First-principles data

## LiBi₄Ta₃O₁₄ (space group No. 15)
DFT-r2SCAN results
volume: 13.6 A^3/atom

## Zn₅OTe₄ (space group No. 82)
SevenNet-0 (machine-learned potential) results
volume: 25.5 A^3/atom

## Zr₄RhFe (space group No. 97)
PET-OMat-S (machine-learned potential) results
volume: 19.4 A^3/atom

## Ca₂LaInS₄ (space group No. 74), Imma ordering, 46% unlike pairs
PET-OMat-S+D3(BJ) (machine-learned potential) results
volume: 24.6 A^3/atom

## HfAgSi₂ (space group No. 129)
BLYP results
volume: 18.0 A^3/atom

## Cr2Hf2C3 (space group R3m), -1% biaxial strain in the (10-10) plane
PET-OMat-S (machine-learned potential) results
volume: 11.5 A^3/atom

## WTi2Si2C5 (space group R3m)
PET-OMAD-S (machine-learned potential) results
volume: 11.9 A^3/atom

## Ti₅CuNi₂ (space group No. 139)
EAM (force field) results
volume: 15.3 A^3/atom

## Hg₂Zn₃S₅ (space group No. 160), -1% strain applied along the [11̄00] axis
PET-OMAD-S (machine-learned potential) results
volume: 21.4 A^3/atom

## La₃AsOS₂ (space group No. 12)
DFT-r2SCAN results
volume: 25.3 A^3/atom

## W₂Ru₇Pt (space group No. 156)
DFT-r2SCAN results
volume: 14.2 A^3/atom

## CsLi₃Ta₄O₁₂ (space group No. 204)
vdW-DF-cx results
volume: 11.6 A^3/atom

## Hf₂In₂C (space group No. 166)
rev-vdW-DF2 results
volume: 19.5 A^3/atom

## Mn2Pt2Ni3 (space group Cmmm)
DFT-PBEsol results
volume: 11.9 A^3/atom

## Cs₂SnClBr₅ (space group No. 107)
DFT-r2SCAN results
volume: 36.0 A^3/atom

## LiAu₂ (space group No. 227)
DFT (LDA) results
volume: 18.6 A^3/atom

## ZrTi₃Se₁₂ (space group No. 8), -0.5% strain applied along the [100] axis
GFN1-xTB (tight binding) results
volume: 18.9 A^3/atom

## Mg₂SnTe₄ (space group No. 121)
rVV10 results
volume: 36.4 A^3/atom

## Nb₁₁Ta (space group No. 65)
HSE12s results
volume: 17.8 A^3/atom

## MnFe3Pt12 (space group Im-3m)
DFT-PBEsol results
remark: not the ground state
volume: 14.4 A^3/atom

## B2 TiAu, under 7.5 GPa pressure
DFT (LDA) results
volume: 15.6 A^3/atom
experiment: TiAu (Pm-3m) at ambient pressure: volume 17.23 Å³/atom (diffraction)

## AgAu₂InSb₂ (space group No. 115)
DFT-r2SCAN results
volume: 23.8 A^3/atom

## body-centered cubic argon
r2SCAN+D3(BJ)-ATM results
volume: 38.3 A^3/atom

## Heusler FeCo₂Ge
DFT (LDA) results
volume: 10.9 A^3/atom

## BeHg₂ZnTe₄ (space group No. 115)
DFT-HSE06 results
volume: 30.1 A^3/atom

## MnCo₂Ge (space group No. 225), biaxial ε∥ = -3%, (001) plane
DFT-HSE06 results
volume: 11.4 A^3/atom

## Mg6PbO8 (space group Fm-3m)
DFT-HSE06 results
volume: 10.6 A^3/atom

## MnRu₄Si₃ (space group No. 139)
DFT-PBEsol results
volume: 12.4 A^3/atom

## Cs₂SeS₂ (space group No. 36), -2% strain applied along the [001] axis
SOGGA11 results
remark: doubtful: it relaxed to a cell whose proportions differ from the given one's by over 8%
volume: 52.0 A^3/atom

## LaInSe₃ (space group No. 160)
vdW-DF results
volume: 34.3 A^3/atom

## MgHg₂S₃ (space group No. 9), +1.2% strain applied along the [010] axis
PBEsol+D3(BJ) results
volume: 24.0 A^3/atom

## lead telluride (PbTe) (space group No. 194), -2% strain applied along the [0001] axis
GFN1-xTB (tight binding) results
volume: 30.1 A^3/atom
experiment: unstrained PbTe (Fm-3m): volume 33.60 Å³/atom (diffraction)